DFT results

RhAuPb4 in I422; GGA-PBEsol; volume: 23.3 Å³/atom
monoclinic GaIn2Se2S in Cm; PET-OMAD-S+D3(BJ) (machine-learned potential); volume: 25.1 Å³/atom
orthorhombic sodium nitrite (NaNO2) in Imm2; GGA-PBEsol; volume: 13.3 Å³/atom [observed: volume = 13.83 Å³/atom (diffraction)]
TiVGeSi3 in C2; MACE-MPA-0 (machine-learned potential); volume: 13.8 Å³/atom
zinc-blende SnGe; SevenNet-l3i5 (machine-learned potential); volume: 28.9 Å³/atom
monoclinic Ni5Al in C2/m; MACE-MPA-0 (machine-learned potential); volume: 11.2 Å³/atom
hexagonal Zn3Zr in P6_3/mmc; MACE-MPA-0 (machine-learned potential); volume: 16.6 Å³/atom
tetragonal BaCa2NBi in P4/mmm; GGA-PBEsol; volume: 26.8 Å³/atom
Na6ZnSe3S in P63mc; GGA-PBEsol; volume: 23.4 Å³/atom
Li3Si2 in P4/mbm; GGA-PBE; volume: 15.9 Å³/atom
rock-salt HfC in Fm-3m; SevenNet-l3i5 (machine-learned potential); volume: 12.6 Å³/atom
CdCl2 in R-3m; PBE+D3(BJ); volume: 24.9 Å³/atom [observed: volume = 24.94 Å³/atom (diffraction)]
orthorhombic Ni2Ti2GeSi in Pmn2_1; GGA-PBEsol; volume: 13.3 Å³/atom
rhombohedral AlInO3 in R32; GGA-PBEsol; volume: 10.8 Å³/atom
orthorhombic GeSi7 in Fmm2; PET-MAD-S 1.6 (machine-learned potential); volume: 20.5 Å³/atom
orthorhombic Pd3Rb2Se4 in Fddd; GGA-PBE; volume: 28.7 Å³/atom
tetragonal Al2SbAs in P-4m2; GGA-PBE; volume: 26.8 Å³/atom
orthorhombic Mo5Nb in Cmmm; GGA-PBEsol; volume: 15.6 Å³/atom
orthorhombic Ni3Ru in Pmmn; PET-OMat-S (machine-learned potential); volume: 11.6 Å³/atom
SnSi3 in P3m1; GGA-PBEsol; volume: 23.3 Å³/atom
monoclinic WNbS2Se2 in Cm; PBE+D3(BJ); volume: 19.0 Å³/atom
cubic FeRuSr2O6 in Fm-3m; GGA-PBE (remark: not the ground state); volume: 12.3 Å³/atom
monoclinic Ge6SnSi in Pm; RPBE; volume: 26.3 Å³/atom
alpha-alumina in R-3c; rigid-ion Morse (force field); volume: 8.3 Å³/atom [observed: volume = 8.47 Å³/atom (diffraction)]